DFT results

zinc-blende CdTe (F-43m) by PET-OMat-S+D3(BJ) (machine-learned potential) → mean atomic volume 34.7 Å³/atom [measured: volume = 34.01 Å³/atom (diffraction)]
Cd3ZnSe2Te2 (Cm), uniaxial strain ε = -3% along [001] by LDA → mean atomic volume 28.5 Å³/atom
Ni4GeSn (P-6m2), under an applied pressure of 5 GPa by PBEsol → mean atomic volume 12.2 Å³/atom
WMo (Ama2), uniaxial strain ε = -1.2% along [010] by PBE → mean atomic volume 16.2 Å³/atom
Ti2VTa2C5 (R-3m), under biaxial strain of -1.5% in the (0001) plane by PBEsol → mean atomic volume 9.9 Å³/atom
Ni3Sn2 (Pnma), -2% biaxial strain in the (001) plane by PBEsol → mean atomic volume 14.3 Å³/atom
ZrWN2 (R-3m) by PBE → mean atomic volume 11.1 Å³/atom
antifluorite Be2Si, under biaxial strain of -0.5% in the (001) plane by r²SCAN → mean atomic volume 12.2 Å³/atom